Computed values

crystal & space group & theory & remark & theoretical band gap [eV] & experimental value \\
\hline
EuMg$_{2}$Al$_{2}$N$_{4}$ & Cm & HSE06 & - & 1.91 & - \\
Mg2NiWO6 & P21/c & HSE06 & - & 3.96 & - \\
K$_{2}$HoYSe$_{4}$ & P2/m & HSE06 & 4f levels left out & 2.74 & - \\
YCuGe & P6$_{3}$/mmc & HSE06 & - & 0.00 & - \\
CoMoPoO$_{6}$ & P2$_{1}$2$_{1}$2 & HSE06 & - & 3.03 & - \\
Sr$_{2}$LaMoO$_{6}$ & C2/m & HSE06 & - & 1.60 & - \\
Ba3Sn4Ge2 & C2/m & r2SCAN & - & 0.00 & - \\
V$_{2}$Se$_{3}$ & P2$_{1}$/m & HSE06 & - & 0.84 & - \\
La₂CoRuGe₂ & P-4m2 & r2SCAN & - & 0.00 & - \\
AcAuSbH & P3m1 & HSE06 & - & 0.38 & - \\
Li$_{2}$V$_{18}$O$_{39}$ & C2/m & HSE06 & - & 0.00 & - \\
Y$_{2}$Pd$_{6}$Ge & P$\bar{3}$m1 & r2SCAN & - & 0.00 & - \\
CaNi$_{5}$Si$_{3}$ & Cmcm & HSE06 & - & 0.00 & - \\
K₂NaBiF₆ & P2₁/c & HSE06 & - & 6.44 & - \\
Tl$_{7}$SbSe$_{6}$ & R3 & r2SCAN+rVV10 & - & 0.57 & - \\
CsHg(NO3)Cl2 & P63/mmc & HSE06 & - & 4.84 & band gap = 3.1 eV \\
Bi2Cu2ZrO4Se2 & I4/mmm & HSE06 & - & 1.15 & - \\
Zr$_{3}$Ru$_{2}$IrGa$_{3}$ & P$\bar{6}$2m & r2SCAN & - & 0.00 & - \\
Ba$_{2}$V$_{3}$O$_{9}$ & P2$_{1}$ & HSE06 & - & 3.26 & - \\
NiP$_{4}$ & P2$_{1}$/c & r2SCAN & - & 0.00 & - \\
NaLiPaI$_{6}$ & P$\bar{3}$1c & r2SCAN+rVV10 & - & 1.18 & - \\
LiCuNp$_{2}$O$_{2}$Te$_{2}$ & P$\bar{4}$m2 & HSE06 & - & 2.40 & - \\
K3LuIr2O9 & P63/mmc & r2SCAN & - & 0.79 & - \\
potassium hexaiodoplatinate & P4/mnc & HSE06 & - & 1.45 & optical gap = 1.36 eV (powder) \\